First-principles data

r2SCAN+D3(BJ) run on orthorhombic WTiMo2S8 (Imm2) finished: lattice constant a = 3.194 Å, lattice constant b = 24.37 Å, lattice constant c = 5.580 Å, density = 5.200 g/cm³, mean distance to the nearest neighbour = 2.400 Å, shortest distance from Mo to its first shell of neighbours = 2.406 Å
DFT-PBEsol run on tetragonal TaMnNiRh (I-4m2), uniaxially strained by -0.75% along [001] finished: lattice constant a = 3.745 Å, lattice constant c = 7.494 Å, density = 12.56 g/cm³, mean distance to the nearest neighbour = 2.648 Å, shortest distance from Rh to its first shell of neighbours = 2.648 Å, longest distance from Rh to its first shell of neighbours = 2.649 Å
DFT-PBEsol run on V2GaS4 (I41/amd), +2% uniaxial strain along [110] finished: lattice constant a = 7.070 Å, lattice constant c = 9.846 Å, density = 4.048 g/cm³, mean distance to the nearest neighbour = 2.321 Å, shortest distance from V to its first shell of neighbours = 2.406 Å, longest distance from V to its first shell of neighbours = 2.421 Å
DFT-r2SCAN run on rhombohedral RuCoNi2Si8 (R-3m), pressurized to 12 GPa finished: lattice constant a = 3.732 Å, lattice constant c = 37.36 Å, density = 5.550 g/cm³, mean distance to the nearest neighbour = 2.275 Å, shortest distance from Si to its first shell of neighbours = 2.233 Å, longest distance from Si to its first shell of neighbours = 2.879 Å
r2SCAN+D3(BJ) run on C6H8I4Hg2N2 (P-1), at 2 GPa finished: lattice constant a = 4.241 Å, lattice constant b = 7.901 Å, lattice constant c = 10.67 Å, density = 4.932 g/cm³, mean distance to the nearest neighbour = 1.562 Å, shortest distance from C to its first shell of neighbours = 1.084 Å
HSE06+D3 run on rhombohedral SiNH6F (R3m) finished: lattice constant a = 4.542 Å, density = 1.212 g/cm³, mean distance to the nearest neighbour = 1.301 Å, longest distance from H to its first shell of neighbours = 1.468 Å
DFT-r2SCAN run on monoclinic Y5ScNi2Zn4 (C2/m) finished: lattice constant a = 9.917 Å, lattice constant b = 6.934 Å, lattice constant c = 7.640 Å, density = 5.801 g/cm³, mean distance to the nearest neighbour = 2.911 Å, β of the conventional cell = 108.9 °
DFT-HSE06 run on Ag4In4Se5S3 (P1), -1% biaxial strain in the (001) plane finished: lattice constant a = 6.860 Å, lattice constant b = 7.207 Å, lattice constant c = 8.638 Å, density = 5.372 g/cm³, mean distance to the nearest neighbour = 2.531 Å, shortest distance from S to its first shell of neighbours = 2.471 Å
DFT-PBEsol run on tetragonal RbAlF4 (P4/mbm) finished: lattice constant a = 5.123 Å, lattice constant c = 6.292 Å, density = 3.791 g/cm³, mean distance to the nearest neighbour = 1.985 Å; vs expt.: a = 5.123, c = 6.282 Å (diffraction)
DFT-r2SCAN run on Y4CoCuS2 (Amm2), -3% biaxial strain in the (001) plane finished: lattice constant a = 3.836 Å, lattice constant b = 3.733 Å, lattice constant c = 22.63 Å, density = 5.556 g/cm³, mean distance to the nearest neighbour = 2.650 Å, shortest distance from Cu to its first shell of neighbours = 2.454 Å
DFT-PBEsol run on Na2YBiTe4 (P2/m) finished: lattice constant a = 7.661 Å, lattice constant b = 4.401 Å, lattice constant c = 7.879 Å, density = 5.640 g/cm³, mean distance to the nearest neighbour = 3.115 Å, β of the conventional cell = 108.8 °
r2SCAN+D3(BJ) run on monoclinic C2H9N4O4As (Cc), pressurized to 1.5 GPa finished: lattice constant a = 6.591 Å, density = 2.245 g/cm³, mean distance to the nearest neighbour = 1.160 Å, shortest distance from N to its first shell of neighbours = 1.012 Å, longest distance from N to its first shell of neighbours = 1.037 Å
r2SCAN+rVV10 run on α-MoO3 finished: lattice constant a = 13.68 Å, lattice constant b = 3.687 Å, lattice constant c = 3.903 Å, density = 4.856 g/cm³, mean distance to the nearest neighbour = 1.760 Å, shortest distance from O to its first shell of neighbours = 1.674 Å; vs expt.: a = 13.853, b = 3.696, c = 3.961 Å (293 K, diffraction, on the paper's own axes), density 4.709 g/cm³ (molybdite, X-ray density)
DFT-r2SCAN run on orthorhombic In4P2BiSb (Pmm2), uniaxially strained by -0.5% along [100] finished: lattice constant a = 4.402 Å, lattice constant b = 8.870 Å, lattice constant c = 6.323 Å, density = 5.729 g/cm³, mean distance to the nearest neighbour = 2.668 Å, shortest distance from Bi to its first shell of neighbours = 2.855 Å
DFT-PBEsol run on Sn3Ge4S3Se4 (R3m) finished: lattice constant a = 3.964 Å, lattice constant c = 69.41 Å, density = 5.585 g/cm³, mean distance to the nearest neighbour = 2.746 Å
DFT-r2SCAN run on monoclinic Ca2Fe2N3 (C2/m), uniaxially strained by -2.4% along [010] finished: lattice constant a = 9.905 Å, lattice constant b = 3.184 Å, lattice constant c = 5.614 Å, density = 4.562 g/cm³, mean distance to the nearest neighbour = 2.008 Å, shortest distance from N to its first shell of neighbours = 1.799 Å